Calculated properties

tetragonal Zr₂O₃ (zirconium sesquioxide) (P4₂/nmc), (103) face / r2SCAN meta-GGA / E_surf: 1.71 J m-2
trigonal Hg₂Ta₃Zr₂C₄ (P3̄m1) / GGA-PBEsol / magnetic moment: 0.00 μB per atom
rhombohedral BiNd₆LaO₁₂ (R3̄) / r2SCAN+rVV10 (remark: 4f moments left out) / magnetic moment: 0.00 μB per atom
tetragonal Ta₅Sn₃O₁₅ (P4bm) / r2SCAN meta-GGA / calculated E_gap: 0.00 eV
orthorhombic Mn₆Sr₅NaO₁₈ (Cmc2₁) / r2SCAN meta-GGA (remark: the magnetic order is undecided) / maximum local moment m_max: 2.37 μ_B / saturation magnetic polarisation J_s: 0.03 T / absolute value of the spin polarization at E_F: 55 % / magnetic energy difference ΔE = E_other − E_FM (lowest-energy other order): -65 meV per magnetic atom
rhombohedral AlMg₁₃Te₇Se₇ (R3) / HSEsol / magnetic moment: 0.00 μB per atom
monoclinic Al₃GaOs₂(001) surface (C2) / r2SCAN meta-GGA (remark: may be polar) / E_surf: 2.13 J m-2
trigonal Cu₃KSe₂ (P3̄m1) / r2SCAN meta-GGA / formation enthalpy: -0.50 eV per atom
monoclinic Bi₄Sr₉Ba₃I₄Br₈(100) surface (C2/m) / r2SCAN meta-GGA (remark: perhaps lowered by a distortion) / E_surf: 0.52 J m-2
triclinic Zn₃Mg₂TeS₄ (P1) / the study of doping limits (r2SCAN, against HSE06's band edges) / E_CBM − E_pin for n-type doping: 0.28 eV / p-type doping limit above the VBM: 0.20 eV
defect chalcopyrite CdGa2Se4 (I-4) / r2SCAN+rVV10 / mean atomic volume: 25.5 A^3/atom [experiment: volume 25.28 Å³/atom (diffraction)]
triclinic Ti₈PbSi₁₅O₄₈ (P1) / r2SCANh / formation enthalpy: -3.02 eV per atom
triclinic Si₃O₆S (P1) / r2SCAN meta-GGA / magnetic moment: 0.00 μB per atom
hexagonal Al₆Mo₃Si₄ (P6₃/mmc) / r2SCAN meta-GGA / magnetic moment: 0.00 μB per atom
orthorhombic IrMgAc₃ (Cmcm) / GGA-PBEsol / bulk modulus: 32 GPa
monoclinic SnPbK₂I₂Cl₄(112̄) surface (P2₁/c) / r2SCAN+rVV10 (remark: perhaps lowered by a distortion) / E_surf: 0.21 J m-2
SrBi2Se4 (R-3m) / HSE06 with spin-orbit coupling / calculated E_gap: 0.52 eV
monoclinic Bi₂₃Cu₈CmO₄₈ (C2) / r2SCAN+U / bulk modulus: 49 GPa
monoclinic GaMg₂SbN₄ (Pc), start: r²SCAN / GW (G0W0 from r2SCAN) / calculated E_gap: 3.29 eV
monoclinic HgCu₂SiSe₃S(010) surface (Cm) / r2SCAN meta-GGA (remark: on (010), next to Cu, Hg and Se) / r²SCAN co-adsorption energy of adjacent H₂ fragments: 0.30 eV
monoclinic Ta₂Ba₃S₆(001) surface (Pm) / r2SCAN+rVV10 / E_surf: 0.40 J m-2
rhombohedral Ca₂N (dicalcium nitride) (R3̄m) / r2SCAN+rVV10 / crystal density: 2.20 g/cm3 / cohesion energy: 4.01 eV per atom / N(E_F): 0.265 per eV per atom
YAu3 (Pmmn), (011) surface / r2SCAN meta-GGA / E_surf: 0.97 J m-2
triclinic Mo₃CaS₄ (P1̄) / r2SCAN+rVV10 / rigidity modulus: 45 GPa / E-modulus: 114 GPa